{"formula": "Pb2SnCd2Te5", "sg": "R3m", "xc": "DFT (LDA)", "average volume per atom [A^3/atom]": 29.5}
{"formula": "RbLiTa2O6", "sg": "Pmm2, #25", "xc": "SevenNet-0 (machine-learned potential)", "average volume per atom [A^3/atom]": 13.2}
{"formula": "CuC6", "sg": "P6/mmm, #191", "xc": "GFN1-xTB (tight binding)", "average volume per atom [A^3/atom]": 9.4}
{"formula": "MoSiC2", "sg": "P3m1, #156", "case": "biaxially strained by +0.8% in the (0001) plane", "xc": "DFT-PBE", "average volume per atom [A^3/atom]": 11.9}
{"formula": "V2Co2O3F9", "sg": "C2, #5", "xc": "PBE+U", "average volume per atom [A^3/atom]": 13.4}
{"formula": "rutile titanium(IV) oxide", "sg": "P42/mnm, #136", "case": "biaxially strained by +2.25% in the (001) plane", "xc": "DFT-PBE", "average volume per atom [A^3/atom]": 11.0, "experiment": "unstrained TiO2 (P42/mnm): volume 10.40 Å³/atom (diffraction)"}
{"formula": "MoCSi", "sg": "I4mm, #107", "xc": "DFT-r2SCAN", "average volume per atom [A^3/atom]": 12.5}
{"formula": "tetragonal Mn3Ga", "xc": "PET-OMat-S (machine-learned potential)", "average volume per atom [A^3/atom]": 12.4}
{"formula": "GaAlP2", "sg": "P3m1, #156", "case": "P3m1 site ordering, fraction of unlike pairs = 12%", "xc": "GFN1-xTB (tight binding)", "average volume per atom [A^3/atom]": 21.9}
{"formula": "Au3Cu3Sn5Bi", "sg": "P3m1, #156", "xc": "DFT-PBEsol", "average volume per atom [A^3/atom]": 20.8}
{"formula": "ZrMoS4", "sg": "P-6m2, #187", "xc": "PBE+D3(BJ)", "average volume per atom [A^3/atom]": 19.3}
{"formula": "BVSi2", "sg": "R3m", "xc": "PET-OMat-S (machine-learned potential)", "average volume per atom [A^3/atom]": 12.5}
{"formula": "Tm3Ni7B2", "sg": "P63/mmc, #194", "xc": "DFT-PBE", "average volume per atom [A^3/atom]": 12.9}
{"formula": "Zn3SSe2", "sg": "I-4m2, #119", "case": "uniaxially strained by -2% along [001]", "xc": "MACE-MPA-0 (machine-learned potential)", "average volume per atom [A^3/atom]": 22.4}
{"formula": "Ge3Si", "sg": "Cm, #8", "case": "biaxially strained by +1.5% in the (001) plane", "xc": "Tersoff (force field)", "average volume per atom [A^3/atom]": 22.4}
{"formula": "TiNbO4", "sg": "P21/c, #14", "xc": "DFT-PBE", "average volume per atom [A^3/atom]": 10.4}
{"formula": "Sc2InBN4", "sg": "P4/mmm, #123", "xc": "SevenNet-0 (machine-learned potential)", "average volume per atom [A^3/atom]": 11.3}
{"formula": "KMnH3", "sg": "Pm-3m, #221", "case": "ferromagnetic (001) planes stacked antiferromagnetically", "xc": "DFT-PBEsol", "average volume per atom [A^3/atom]": 11.5}
{"formula": "In4ScAlN6", "sg": "P3m1, #156", "xc": "DFT-PBEsol", "average volume per atom [A^3/atom]": 14.4}
{"formula": "Ta4InTe4Se4", "sg": "F-43m, #216", "xc": "DFT-r2SCAN", "average volume per atom [A^3/atom]": 26.5}
{"formula": "ThCr2Si2-type BaRh2As2", "xc": "DFT-PBEsol", "average volume per atom [A^3/atom]": 20.9}
{"formula": "HgCdSTe", "sg": "P3m1, #156", "xc": "MACE-MPA-0 (machine-learned potential)", "average volume per atom [A^3/atom]": 31.7}
{"formula": "PbGe3O8", "sg": "Cmmm, #65", "xc": "DFT-PBE", "average volume per atom [A^3/atom]": 10.9}
{"formula": "AuCu3-type YPd3", "xc": "PET-OMat-S (machine-learned potential)", "average volume per atom [A^3/atom]": 17.6, "experiment": "volume 16.89 Å³/atom (diffraction)"}